First-principles data

DFT-PBE gives monoclinic LuHgSe<sub>2</sub>Cl [C2/m] an atomic volume of 31 Å3/atom.

DFT-PBE gives orthorhombic Mg<sub>2</sub>Hg [Pnma] an atomic volume of 22 Å3/atom. Experimentally, it has a volume of 21.05 Å³/atom (diffraction).

DFT-r2SCAN gives orthorhombic MnRhP [Pnma] an atomic volume of 13 Å3/atom.

r2SCAN+U+rVV10 predicts that tetragonal CrF<sub>2</sub> [I4<sub>1</sub>/a] has an atomic volume of 13 Å3/atom. Measurements on CrF2 (P21/c) find a volume of 12.96 Å³/atom (diffraction).

DFT-r2SCAN predicts that hexagonal BaZn(CO<sub>3</sub>)<sub>2</sub> [P6<sub>3</sub>/m] has an atomic volume of 12 Å3/atom.

r2SCAN+U gives monoclinic FrFeF<sub>3</sub> [C2/m] an atomic volume of 18 Å3/atom.

DFT-r2SCAN gives Sr3Ag13In2 [Cmmm] an atomic volume of 22 Å3/atom.

DFT-r2SCAN gives monoclinic KMnF<sub>4</sub> [C2/c] an atomic volume of 15 Å3/atom. Measurements on KMnF4 (P21/c) find a volume of 14.15 Å³/atom (293 K, diffraction).